First-principles data

Calculations on CuCr2S2Te2 (space group Cm) ((100) plane strained biaxially by -2.25%) with LDA yield a near-Fermi-level density of states (DOS, window half-width ≈ 0.4 eV) of 0.442 states/eV per atom, a spin polarization ratio near the Fermi energy of 20.54 % and a maximum spin magnetic moment on a single atom of 2.439 μ_B.
With PBE, we obtain for NiPt (space group R-3m) ((0001) plane strained biaxially by +1%) an out-of-plane strain ε⊥ for the (0001) orientation of -0.752 %.
Calculations on barium iodide (space group P-62m) with PET-OMAD-S+D3(BJ) (machine-learned potential) yield an energy difference ΔE with respect to the Pnma phase of -1.28 meV per atom.
With PBE, we obtain for K3S2O (space group P3) ((0001) plane strained biaxially by -0.8%) an E(ε) − E(0) of 0.510 meV per atom and an average in-plane stress (tensile positive) of -0.315 GPa.
Calculations on Pb2ZrSnO6 (space group R3m) ((0001) plane strained biaxially by +0.8%) with LDA yield a computed band gap of 2.9 eV.
With PET-MAD-S 1.6 (machine-learned potential), we obtain for InB3As4 (space group P-43m) a B0 of 101 GPa.
With PBE+D3(BJ), we obtain for Bi3Se4 (space group R-3m) (+0.8% [11-20] uniaxial strain) a near-Fermi-level density of states (DOS, window half-width ≈ 0.2 eV) of 0.401 states/eV per atom, an E(ε) − E(0) of -0.252 meV per atom and a longitudinal stress in uniaxial tension (+) or compression (−) of -0.384 GPa.
With SevenNet-0 (machine-learned potential), we obtain for ordered Ga0.5Al0.5N (space group R3m) (+2.25% [11-20]/[1-100] shear strain) (remark: without LO-TO splitting) a highest-frequency Γ mode without LO–TO splitting of 672 cm-1.
With PBEsol, we obtain for Li2TaPO6 (space group R3) an elastic-constant Debye temperature TD of 755.1 K.
Calculations on SrMg (space group Pm-3m) with PBEsol (remark: without LO-TO splitting) yield a highest-frequency Γ mode without LO–TO splitting of 171 cm-1.
With PBE, we obtain for Al2SnWO8 (space group Cm) (+2.25% [100]/[010] shear strain) (remark: doubtful) an electron effective mass m* of 2.15 m_e.
Calculations on Ge3Si (space group P-6m2) (+1% uniaxial strain along [0001]) with GFN1-xTB (tight binding) yield a computed band gap of 0.0 eV.
With PBEsol, we obtain for α-magnesium an atomic volume of 22 Å3/atom. In the lab, it shows a volume of 23.24 Å³/atom (diffraction).
Calculations on Ir3Te5Se (space group Cm) ((010) plane strained biaxially by -1.6%) with LAK yield a computed band gap of 0.0 eV.
Calculations on In2NSb (space group R3m) with PBE (remark: doubtful) yield an average Fermi velocity of 5.011 10⁵ m/s.
Calculations on LaYAl2O6 (space group R32) (+2.4% uniaxial strain along [0001], other dimensions held) with revPBE yield a computed lowest direct band-gap energy E_dir of 4.705 eV.